DFT results

We ran r²SCAN on BaOsF6 [R-3m, #166] (P = 10 GPa) (remark: doubtful: the result may have an error that comes from the set-up or the analysis) and found that its highest spin magnetic moment among all atomic sites is 1.187 μ_B.
When ZrVS3Se [Pm, #6] (uniaxial strain ∥ [010]: +1.5%) is calculated with HISS (remark: doubtful: the cells may be in different spin or electronic states, so their differences needn't come from the stated change), the highest spin magnetic moment among all atomic sites is 1.184 μ_B.
We ran r2SCAN+rVV10 on K2FeSe2 [Ibam, #72] and found that its highest spin magnetic moment among all atomic sites is 3.428 μ_B.
When Mn3S2Te [P63mc, #186] is calculated with r²SCAN, the highest spin magnetic moment among all atomic sites is 4.503 μ_B.
We ran rVV10 on V2Sn2S7Se [P3m1, #156] (constrained to the Nb2Sn2S7Se lattice) and found that its highest spin magnetic moment among all atomic sites is 1.178 μ_B.
We ran PBEsol+U on NaFeO6I [P312, #149] (P = 5 GPa) and found that its highest spin magnetic moment among all atomic sites is 3.496 μ_B.
We ran SCAN on RbFeO6I [P312, #149] (P = 5 GPa) and found that its highest spin magnetic moment among all atomic sites is 1.669 μ_B.
We ran HSE on CdMnSSe [Pmm2, #25] ((110)-layered antiferromagnetic order) and found that its highest spin magnetic moment among all atomic sites is 4.376 μ_B.
We ran PBEsol+U on CuMnGaS3 [P1, #1] (up-up-down-down spin configuration) and found that its highest spin magnetic moment among all atomic sites is 4.178 μ_B and its energy relative to the solution from a ferromagnetic initial guess is -3.282 meV per Mn atom.
We ran HSEsol on lanthanum iron oxide [R-3c, #167] (parallel spin alignment) and found that its highest spin magnetic moment among all atomic sites is 3.974 μ_B. Experimentally, LaFeO3 (orthorhombic perovskite, Pnma) has an ordered moment of 3.9 μB (for Fe).
When vanadium(II) selenide [P63/mmc, #194] ((10-10)-plane biaxial strain: -1.2%) is calculated with HISS (remark: not the ground state), the highest spin magnetic moment among all atomic sites is 2.744 μ_B.
We ran AK13 on CuZnP2O7 [C2, #5] and found that its highest spin magnetic moment among all atomic sites is 0.717 μ_B.
We ran HSE on Nb2WVO8 [Cmmm, #65] (remark: not the ground state; doubtful: the result may have an error that comes from the set-up or the analysis) and found that its highest spin magnetic moment among all atomic sites is 1.585 μ_B.
When RaMnWO6 [P312, #149] (P = 6 GPa) is calculated with BEEF-vdW, the highest spin magnetic moment among all atomic sites is 2.755 μ_B.
When GdSbSO2 [Cm, #8] is calculated with HSE, the highest spin magnetic moment among all atomic sites is 6.849 μ_B.
When CuFeO2 [P63/mmc] (spins parallel) is calculated with r²SCAN (remark: doubtful: it relaxed to a cell whose proportions differ from the given one's by over 8%), the highest spin magnetic moment among all atomic sites is 4.069 μ_B. Experiment gives CuFeO2 (R-3m) an ordered moment of 4.4 μB (for Fe, by neutron diffraction).
We ran r2SCAN-L on Sc3CoPt2 [P4/mmm, #123] (P = 8 GPa) (remark: doubtful) and found that its highest spin magnetic moment among all atomic sites is 1.089 μ_B.
When Sn2NiF6 [P-3, #147] ((0001)-layered antiferromagnetic order) is calculated with rVV10, the highest spin magnetic moment among all atomic sites is 1.674 μ_B and the total energy minus that of the run with ferromagnetic starting moments is -0.12 meV per Ni atom.
We ran TASK on CsCr5Se8 [C2/m, #12] and found that its highest spin magnetic moment among all atomic sites is 3.497 μ_B.
When BaTi2AlO6 [Cm, #8] (uniaxial strain ∥ [001]: +2%, transverse dimensions constant) is calculated with r²SCAN, the highest spin magnetic moment among all atomic sites is 0.768 μ_B and the σ (uniaxial, tension positive) is 7.119 GPa.
We ran vdW-DF-cx on Ba3IrO6 [C2/m] (+1.2% biaxial strain in the (010) plane) and found that its highest spin magnetic moment among all atomic sites is 1.441 μ_B.
When VNbTaO6 [P42nm, #102] ((001)-layered antiferromagnetic order) is calculated with r²SCAN, the highest spin magnetic moment among all atomic sites is 2.339 μ_B and the total energy referenced to the ferromagnetically initialised calculation is 1.04 meV per V atom.
We ran r²SCAN on LaV2O6 [C2/m] and found that its highest spin magnetic moment among all atomic sites is 0.551 μ_B.
We ran r²SCAN on Mn6SSe4Te [P3m1, #156] and found that its highest spin magnetic moment among all atomic sites is 4.484 μ_B.